Simulation summary

In3AlNP3 (No. 38) | r²SCAN+rVV10 (remark: doubtful: it includes the strain energy of another functional's geometry) | heat of formation -0.24 eV per atom
Cs2Rb2AgAuP2 (C2), +1.2% shear strain between [010] and [100] | GGA-PBEsol | average electron effective mass 0.43 m_0
Sn2Ge3Si3 (Amm2) | SCAN+rVV10 | heat of formation 0.12 eV per atom
Hf6PbAs2 (No. 143), lattice parameters set to Hf6GeAs2 values | SOGGA | DOS near E_F (about ±0.4 eV) 0.465 states/eV per atom
Ti4CoRh (P4/mmm) | r²SCAN | incompressibility 167 GPa
stannite-type Cu2CdSnS4, uniaxial [110] strain of -1% | r²SCAN | calculated VBM–CBM gap 0.32 eV; vs lab value: unstrained Cu2CdSnS4 (stannite, I-42m): band gap = 1.29 eV (direct)
Ca2LaPt2PdPb3 (Amm2) | PBEsol+DMFT | long-time d-shell moment in the paramagnet (maximum over sites) 0.018 μB | maximum short-time (τ = 0) d-shell moment 0.689 μB | quasiparticle mass renormalization 1.002
YbI2 (No. 62) | CHGNet 0.3.0 (machine-learned potential) | volume 39.5 Å³/atom
NiSbO2 (No. 20), ferromagnetic (001) planes stacked antiferromagnetically | r²SCAN | mass per unit volume 6.506 g cm⁻³ | mean distance to the closest neighbouring atom 2.025 angstrom
Al8N7As (No. 42) | PET-OMAD-S+D3(BJ) (machine-learned potential) (remark: without LO-TO splitting) | maximum zone-center phonon frequency (no LO-TO splitting) 719 cm^-1
Ca2OS (No. 122) | r²SCAN | mass per unit volume 2.580 g cm⁻³ | mean distance to the closest neighbouring atom 2.384 angstrom | cell length a 6.489 angstrom | length of lattice vector c 7.837 angstrom | average Ca-site bond length (2 nearest neighbors) 2.254 angstrom
Fe2Pt (No. 164) | r²SCAN | DOS near E_F (about ±0.2 eV) 0.931 states/eV per atom | near-E_F spin polarization -69.95 % | max. atomic spin moment m_s 3.219 μB
Sr2MgCd3 (Cm) | GGA-PBEsol | DOS near E_F (about ±0.2 eV) 0.688 states/eV per atom | Hill shear modulus 14.45 GPa | Young's modulus E in the Hill approximation 38.00 GPa | VRH Poisson's ratio 0.315 | aggregate compressional wave velocity V_P 3.203 km s⁻¹ | transverse sound velocity v_t of the polycrystalline aggregate 1.664 km s⁻¹
K2NiF4-type Ca2GeO4, (100)-plane biaxial strain: +1.5% | HSE | calculated minimum vertical band gap 5.373 eV | median energy of optical transitions 11.44 eV | strain energy E_s 4.845 meV atom⁻¹ | mean in-plane stress σ_∥ (positive = tensile) 4.611 GPa
AgCuS (No. 63) | GGA-PBEsol | volume 17.6 Å³/atom; vs lab value: volume = 18.00 Å³/atom (diffraction)
Si3Ge2Sn (No. 119) | SevenNet-0 (machine-learned potential) | incompressibility 62 GPa
Fe13Ge3 (Pm-3m), +1.5% uniaxial strain along [110], other dimensions held | r²SCAN | calculated VBM–CBM gap 0.00 eV
BeSe (No. 194), under an applied pressure of 2 GPa | GLLB-SC | reciprocal of the direction-averaged inverse hole effective mass 0.401 m_0
Zr2OsSi2 (No. 12) | HSE | incompressibility 183 GPa
ZnInSbTe (No. 160) | r²SCAN | heat of formation -0.36 eV per atom
PS3F (Pc) | r²SCAN+D3(BJ) | average electron effective mass 1.60 m_0
UGeS (No. 129) | rVV10 | magnetic moment 0.73 Bohr magnetons per atom
ordered Mg0.5Hg0.25Cd0.25Se (No. 156) | r²SCAN | reciprocal of the direction-averaged inverse hole effective mass 0.322 m_0 | Hill shear modulus 15.60 GPa | Young's modulus E in the Hill approximation 42.42 GPa | elastic stiffness coefficient c11 72.61 GPa | elastic stiffness coefficient c12 42.73 GPa
Sc2Mn2CSi2 (C2/m), no spin | rMS-RPBEl | DOS near E_F (about ±0.2 eV) 0.767 states/eV per atom